Calculated properties

Formula & Symmetry & experiment & Theory & Volume [Å³/atom] \\
\hline
sodium bismuth double tungstate & I$\bar{4}$ & - & r²SCAN+rVV10 & 13.0 \\
NiMn$_{5}$N$_{5}$ & P4/nmm & - & DFT (r2SCAN) & 9.4 \\
RhSiSe & Pbca & - & r²SCAN+rVV10 & 16.8 \\
GdFeNi$_{4}$ & Cmmm & - & DFT (r2SCAN) & 13.8 \\
HgGe$_{6}$SiSbAs & Imm2 & - & DFT (r2SCAN) & 24.7 \\
lithium metagallate & Cm & LiGaO2 (Pna21): volume = 10.75 Å³/atom (diffraction) & hybrid DFT (HSE06) & 10.7 \\
CrCl2 & Pnnm & volume = 22.88 Å³/atom (diffraction) & DFT (r2SCAN) & 23.2 \\
Li$_{2}$CuTiO$_{4}$ & C2/m & - & r²SCAN+U & 9.8 \\
Be$_{5}$Si$_{2}$N$_{6}$ & Pmma & - & hybrid DFT (HSE06) & 7.6 \\
boron nitride & P6$_{3}$/mmc & volume = 9.04 Å³/atom (diffraction) & r²SCAN+rVV10 & 9.5 \\
LiBC & R3m & - & vdW-DF3-opt2 & 7.9 \\
Te$_{3}$Se$_{3}$ & R$\bar{3}$ & - & r²SCAN+rVV10 & 30.9 \\
hafnium digermanide & Fddd & HfGe2 (Cmcm): volume = 18.03 Å³/atom (diffraction) & DFT (r2SCAN) & 17.6 \\
Ca3As2F4 & Pmm2 & - & DFT (r2SCAN) & 17.1 \\
AuSn$_{2}$P$_{3}$ & Cc & - & DFT (r2SCAN) & 24.4 \\
Sc$_{2}$HfTaCN$_{3}$ & P4mm & - & DFT (r2SCAN) & 11.3 \\